Computed values

As measured, CuBa2TeO6 (I4/m) has a volume of 13.50 Å³/atom (diffraction). With r2SCAN, we obtain for CuBa2TeO6 [C2/m] a mean atomic volume of 14.2 Å3/atom. Experiment gives Mg2Si (Fm-3m) a highest zone-centre phonon of 267 cm⁻¹ (at 300 K). Calculations on Mg2Si [Fm-3m] with PET-OMAD, harmonic, on a structure that the potential relaxed and DFT didn't (remark: without LO-TO splitting) yield a highest optical phonon frequency at Γ of 279 cm-1.